* pyrite-type SiN$_{2}$(110), film 9.4 angstroms in thickness: HSE06 calculated lowest direct band-gap energy E$_{dir}$ 2.128 eV
* Rb$_{2}$LiAlH$_{6}$(110) [Fm$\bar{3}$m], film 5.6 angstroms in thickness: HSE06 calculated lowest direct band-gap energy E$_{dir}$ 3.292 eV
* Hg$_{3}$ZnTe$_{4}$(100) [I$\bar{4}$2m], film 9.6 angstroms in thickness: HSE06 calculated lowest direct band-gap energy E$_{dir}$ 1.862 eV
* InGeS3 [P-31m]: HSE06+D3 calculated lowest direct band-gap energy E$_{dir}$ 2.787 eV
* CdHg$_{2}$Se$_{3}$ [Cc]: HSE06 calculated lowest direct band-gap energy E$_{dir}$ 0.371 eV
* B-Ta$_{2}$O$_{5}$(001), film 10.7 angstroms in thickness: HSE06 calculated lowest direct band-gap energy E$_{dir}$ 4.443 eV; vs measured: bulk Ta2O5 (Amm2): band gap 4.0 eV (powder, diffuse reflectance)
* KNCO [R3m]: HSE06 calculated lowest direct band-gap energy E$_{dir}$ 5.989 eV
* Cd5SSeTe3 [Cm], (010) surface, 8.9 Å film: HISS calculated lowest direct band-gap energy E$_{dir}$ 2.584 eV
* HfO$_{2}$ [Pmn2$_{1}$]: LDA calculated lowest direct band-gap energy E$_{dir}$ 3.977 eV; vs measured: HfO2 (monoclinic, P21/c): smallest direct gap 5.61 eV (powder, 300 K, diffuse reflectance)
* USb$_{2}$O$_{6}$ [C2/m], 2D sheet, 2-layer-thick film: HSE06+D3(BJ) calculated lowest direct band-gap energy E$_{dir}$ 3.123 eV
* InAlN$_{2}$(010) [Pna2$_{1}$], film 10.0 angstroms in thickness: HSE12s calculated lowest direct band-gap energy E$_{dir}$ 2.551 eV; vs measured: Al0.5In0.5N (alloy, wurtzite, P63mc): optical gap 2.56 eV (film, sputtered on sapphire, degenerate n-type 10^20-10^21 cm-3, Burstein-Moss shifted)
* Sn$_{3}$Se$_{4}$(110) [C2/m], film 7.6 angstroms in thickness: MS-B86bl calculated lowest direct band-gap energy E$_{dir}$ 0.706 eV
* Ga$_{5}$P$_{2}$Sb$_{3}$(100) [Imm2], film 8.3 angstroms in thickness: r2SCAN+D3(BJ)-ATM calculated lowest direct band-gap energy E$_{dir}$ 1.081 eV; vs measured: GaP0.40Sb0.60 (alloy, zinc blende, F-43m): band gap 1.04 eV (film, 300 K, spectroscopic ellipsometry)
* CaBiS2Br [C2/m], (110) surface, 7.7 Å film: HSE12s calculated lowest direct band-gap energy E$_{dir}$ 3.052 eV
* HfPo(10$\bar{1}$0) [P6$_{3}$/mmc], film 6.4 angstroms in thickness: TASK calculated lowest direct band-gap energy E$_{dir}$ 0.384 eV
* Mg2CdN2 [I4/mmm], (110) surface, 8.8 Å film: HSE06 calculated lowest direct band-gap energy E$_{dir}$ 1.430 eV